First-principles data

[r2SCAN] nickel disilicide (Fm-3m, #225): density of states within about 0.2 eV of the Fermi level = 0.271 states/eV per atom, mean Fermi velocity = 6.649 10⁵ m/s, Drude plasma energy (mean over directions) = 5.389 eV, resistivity times mean free path, ρλ (mean over directions) = 13.71 10⁻¹⁶ Ω m²; vs lab value: plasma energy = 4.6 eV
[AM05] antiperovskite InNSc3 (Pm-3m, #221): density of states within about 0.2 eV of the Fermi level = 0.462 states/eV per atom
[revPBE] rock-salt zirconium monoboride: density of states within about 0.2 eV of the Fermi level = 0.578 states/eV per atom, mean Fermi velocity = 6.471 10⁵ m/s
[WC] CN3Nb4 (P4/mmm, #123): density of states within about 0.2 eV of the Fermi level = 0.447 states/eV per atom
[LDA (VWN)] δ-hafnium nitride: density of states within about 0.2 eV of the Fermi level = 0.300 states/eV per atom, mean Fermi velocity = 11.06 10⁵ m/s, Drude plasma energy (mean over directions) = 9.309 eV, resistivity times mean free path, ρλ (mean over directions) = 6.459 10⁻¹⁶ Ω m²; vs lab value: HfN (Fm-3m): plasma energy = 7.3 eV (film, 295 K, Drude-Lorentz fit to published optical spectra)
[r2SCAN] rubidium (Im-3m, #229): density of states within about 0.2 eV of the Fermi level = 0.820 states/eV per atom, mean Fermi velocity = 8.245 10⁵ m/s
[r2SCAN] B2 cobalt aluminide (Pm-3m, #221): density of states within about 0.2 eV of the Fermi level = 0.358 states/eV per atom, mean Fermi velocity = 3.265 10⁵ m/s, Drude plasma energy (mean over directions) = 3.817 eV, resistivity times mean free path, ρλ (mean over directions) = 19.34 10⁻¹⁶ Ω m²
[PBEsol] cubic Laves phase yttrium dialuminide: density of states within about 0.2 eV of the Fermi level = 0.598 states/eV per atom, Drude plasma energy (mean over directions) = 3.500 eV, resistivity times mean free path, ρλ (mean over directions) = 17.40 10⁻¹⁶ Ω m²